Computed values

RuV (No. 74) by optB86b-vdW => DOS within ~0.2 eV of E$_F$ 0.937 states/eV per atom, ⟨v$_F$⟩ 3.541 10⁵ m/s
CsCoCl3 (P63/mmc) by r2SCAN meta-GGA => theoretical E$_{gap}$ 0.69 eV
Hf$_5$Te$_4$ (No. 87), +4.5% shear strain between [001] and [100] by MS1 => theoretical E$_{gap}$ 0.00 eV
γ-GaSe, +1% uniaxial strain along [11-20] by rev-vdW-DF2 => V/N 25.0 Å^3/atom [expt.: unstrained GaSe (P63/mmc): volume = 24.24 Å³/atom (diffraction)]
chalcopyrite GaLiTe$_2$ by DFT (PBEsol) (remark: without LO-TO splitting) => top zone-centre optical mode 321 cm⁻¹ [expt.: highest zone-centre phonon = 340 cm⁻¹ (Raman and infrared spectra)]
ordered Sn$_{0.5}$Si$_{0.5}$C$_3$ (No. 38), -2% uniaxial strain along [010] by r²SCAN+rVV10 => lattice parameter along the a axis 2.528 angstrom, b 7.165 angstrom, crystal density 2.934 g cm⁻³, average nearest-neighbor distance 1.541 angstrom, smallest first-neighbour distance of tin 2.212 angstrom, distance from Sn to its farthest first-shell neighbor 2.212 angstrom
MgMnSi (No. 129), +2.4% uniaxial strain along [001] by HSE06 hybrid DFT => magnetic moment per atom 1.08 μB/atom
AuBa$_6$Ni (No. 163) by r2SCAN meta-GGA => V/N 51.0 Å^3/atom
BaFeO$_6$Se (No. 149) by M08-SO => theoretical E$_{gap}$ 6.04 eV
MoSi$_2$V$_2$ (No. 127) by DFT (PBEsol) => C33 281.5 GPa, C44 137.1 GPa, Poisson's ratio from the Hill-averaged bulk and shear moduli 0.266, isotropic aggregate V$_P$ 7.632 km s⁻¹, v$_t$ (polycrystal) 4.307 km s⁻¹, Debye temperature Θ$_D$ from the average sound velocity 603.0 K
Ni (Fm-3m) by CHGNet 0.3.0 (machine-learned potential) => isotropic aggregate V$_P$ 5.826 km s⁻¹, v$_t$ (polycrystal) 2.753 km s⁻¹, Debye temperature Θ$_D$ from the average sound velocity 417.9 K [expt.: longitudinal speed of sound = 5814 m/s, or 5.814 km/s (293 K, unmagnetised, hard), transverse speed of sound = 2990 m/s (polycrystal, unmagnetized), Debye temperature = 390 K (295 K)]
Ag$_4$CoNi$_3$ (No. 160) by EAM (force field) (remark: without LO-TO splitting) => top zone-centre optical mode 259 cm⁻¹
LiCuPb2Cl6 (R3) by DFT (PBEsol) => V/N 25.5 Å^3/atom
AlB$_4$Fe$_3$ (No. 47) by OFR2 (remark: doubtful: it includes the strain energy of another functional's geometry) => formation energy per atom -0.26 eV/atom
Ag$_2$Ba$_2$SeTe$_2$ (No. 12) by HSE06 hybrid DFT => V/N 35.0 Å^3/atom
GaMoO$_2$ (No. 166) by PET-MAD-S 1.6 (machine-learned potential) => Hill-averaged shear modulus G$_H$ 112.5 GPa, Young's modulus E in the Hill approximation 273.6 GPa, C11 291.7 GPa, C12 141.4 GPa, C13 30.72 GPa, C33 462.1 GPa
Cl$_5$O$_2$U$_2$ (No. 65) by r2SCAN meta-GGA (remark: doubtful) => theoretical E$_{gap}$ 0.00 eV
Cu$_3$Mg$_4$Pd (No. 123) by r²SCAN-L => DOS within ~0.2 eV of E$_F$ 0.318 states/eV per atom
As$_2$GaIn$_2$P (No. 44) by MACE-MPA-0 (machine-learned potential) => Debye temperature Θ$_D$ from the average sound velocity 256.5 K
UPt2Sn (P63/mmc), +0.8% biaxial strain in the (0001) plane by r2SCAN meta-GGA => theoretical E$_{gap}$ 0.00 eV [expt.: unstrained UPt2Sn (ZrPt2Al type, P63/mmc): band gap = 0 eV (a metal, no gap)]
MnPtCu2 (P4/mmm), at 5 GPa by DFT (PBEsol) => lattice parameter along the a axis 3.704 angstrom, unit cell dimension c 3.671 angstrom, crystal density 12.44 g cm⁻³, average nearest-neighbor distance 2.607 angstrom, smallest first-neighbour distance of manganese 2.607 angstrom, distance from Mn to its farthest first-shell neighbor 2.619 angstrom
Hg$_3$MnSe$_4$ (No. 215), +1% biaxial strain in the (111) plane, other dimensions held by DFT (PBEsol) => theoretical E$_{gap}$ 0.00 eV
LuNb$_2$ScSi$_2$ (No. 46) by DFT (PBEsol) => formation energy per atom -0.67 eV/atom
CuZnHgBSe4 (I-4) by PET-OMAD-S (machine-learned potential) => bulk modulus B 71 GPa